DFT results

compound  symmetry  functional  result  lab value
CrMoO4  P-421m  r2SCAN  magnetic moment 0.67 μB/atom  -
Mg₂VNi₃Sb₃  I-4m2  PBE  formation energy -0.34 eV/atom  -
LiOH  Ama2  HSE06  calculated band gap 6.56 eV  -
NbReSi  Ima2  r2SCAN  volume 15.0 Å³/atom  -
AgBI4  I222  r²SCAN+rVV10  density 4.90 g/cm³; cohesive energy 2.64 eV/atom  -
Cs₂TlInTe₄  I-42m  r²SCAN+rVV10  volume 39.2 Å³/atom  -
LiPaO₃  R3c  r2SCAN  density 7.19 g/cm³; energy above competing phases 11 meV/atom  -
NiFe2O4  Imma  r2SCAN  density 5.38 g/cm³; energy above competing phases 33 meV/atom; cohesive energy 5.17 eV/atom  NiFe2O4 (spinel, Fd-3m): density 5.38 g/cm³ (X-ray density)
Ba2TeCl3  P1  r²SCAN+rVV10  density 4.43 g/cm³; energy above competing phases 68 meV/atom; cohesive energy 4.38 eV/atom  -
GdHgCd  P6₃/mmc  PBE  magnetic moment 2.45 μB/atom  -
Li₃GaSn₂  I4₁/amd  r2SCAN  volume 18.9 Å³/atom  -
Zr2AuAl3  R-3m  r2SCAN  volume 17.7 Å³/atom  -
lithium aluminate  Cccm  r2SCAN  bulk modulus 172 GPa  -
Li2CoInO4  P4122  r²SCAN+U  volume 9.2 Å³/atom  -
NaNbSe₂  P6₃/mmc  r²SCAN+rVV10, at 300 K with vibrations  volume at 300 K with vibrations by r2SCAN 20.40 Å³ per atom  volume 20.10 Å³/atom (diffraction)
YbAsO4  I41/amd  r2SCAN  volume 12.7 Å³/atom  volume 12.64 Å³/atom (293 K, diffraction)
MnReO₄  P-1  r²SCAN+U  volume 11.3 Å³/atom  -
TiVNi₄Be₂  P4/mmm  r2SCAN  calculated band gap 0.00 eV  -
Na₅LiO₃  Amm2  PBE  volume 12.6 Å³/atom  -
YZnSi  I41md  r2SCAN  magnetic moment 0.00 μB/atom  -
BBO  R3c  DD-r²SCANH with spin-orbit coupling  calculated band gap 8.70 eV  band gap 6.2 eV (direct)
YNi₅GeSi₂  Cmcm  r2SCAN  magnetic moment 0.00 μB/atom  -
Th₂SbN₂  I4/mmm  r²SCAN+rVV10  formation energy -1.78 eV/atom  -
Sr₂NiTeO₆  P2₁/c  r2SCAN  calculated band gap 2.15 eV  Sr2NiTeO6 (C2/m): band gap 3.97 eV (powder, diffuse reflectance)